formula & symmetry & theory & remark & enthalpy of formation [eV atom⁻¹] & experiment \\
\hline
ZrIr2Li & P4/mmm & DFT (PBEsol) & - & -0.5 & - \\
Zn$_2$SeTe & R$\bar{3}$m & DFT (PBEsol) & - & -0.3 & - \\
ZrGe$_2$ & Fddd & DFT (r2SCAN) & - & -0.5 & - \\
Ta$_2$B & R3m & DFT (LDA) & doubtful: it includes the strain energy of another functional's geometry & -0.3 & - \\
LuSc5N6 & P-3m1 & DFT (LDA) & - & -2.3 & - \\
CdBaSe$_2$ & P6$_3$/mmc & DFT (PBEsol) & - & -1.2 & - \\
BiNa$_2$LiBr$_6$ & R3 & PBEsol+D3(BJ) & doubtful: it includes the strain energy of another functional's geometry & -1.5 & - \\
ZrCo2As2 & I4/mmm & MACE-MPA-0 (machine-learned potential) & - & -0.5 & - \\
GeSiS$_4$ & I$\bar{4}$ & AM05 & doubtful: it includes the strain energy of another functional's geometry & -0.5 & - \\
HfNbRuN3 & P312 & hybrid DFT (HSE06) & - & -0.8 & - \\
Pb$_3$S$_2$Se & Cmcm & DFT (r2SCAN) & - & -0.7 & - \\
Cd$_2$Sn$_2$SSe$_3$ & R3m & DFT (PBEsol) & - & -0.5 & - \\
TlInZnSiTe4 & I222 & SevenNet-0 (machine-learned potential) & - & -0.3 & - \\
Nb$_2$PbO$_6$ & C2/m & hybrid DFT (HSE06) & - & -2.5 & - \\
CaPbTe2 & R-3m & DFT (r2SCAN) & - & -1.2 & - \\
ZnMgGeSiP$_4$ & I$\bar{4}$ & r2SCAN+D3(BJ)-ATM & - & -0.4 & - \\
Ba2OsH6 & Fm-3m & PET-OMat-S+D3(BJ) (machine-learned potential) & - & -0.6 & - \\
LiIrAs2O6 & R3 & MACE-MPA-0 (machine-learned potential) & doubtful: it relaxed to a cell whose proportions differ from the given one's by over 8% & -1.3 & - \\
CuLuGe & P6$_3$/mmc & r2SCAN+SOC & - & -0.7 & - \\
AlZn$_2$Ti$_3$ & P4/mmm & DFT (LDA) & - & -0.3 & - \\
Al$_2$GaZr & I4/mmm & MACE-MPA-0 (machine-learned potential) & - & -0.5 & - \\
Tl$_3$SCl & C2/m & r2SCAN+rVV10 & - & -0.7 & - \\
PtTa$_2$ & I4/mcm & DFT (PBEsol) & - & -0.4 & - \\
C40 TaGe$_2$ & P6$_4$22 & OFR2 & - & -0.2 & - \\
Pt2PdAl & Fmmm & BLYP & doubtful: it includes the strain energy of another functional's geometry & -0.6 & - \\
GaNiLa$_2$ & R3m & hybrid DFT (HSE06) & doubtful: it relaxed to a cell whose proportions differ from the given one's by over 8% & -0.4 & - \\
MgCd4Se2Te3 & I-4m2 & MS-B86bl & - & -0.6 & - \\
Pd$_{10}$MoTa & C2/m & DFT (r2SCAN) & - & -0.2 & - \\
ThCaI$_2$Br$_4$ & C2 & rVV10 & - & -2.0 & - \\
NbNO & I4$_1$md & DFT (PBEsol) & - & -1.8 & - \\
SnAlTiPbO$_6$ & Pm & DFT (PBEsol) & - & -2.2 & - \\
TiSi & Cmcm & rSCAN & doubtful: it includes the strain energy of another functional's geometry & -0.8 & TiSi (Pnma): formation enthalpy = -0.752 eV/atom (direct reaction calorimetry) \\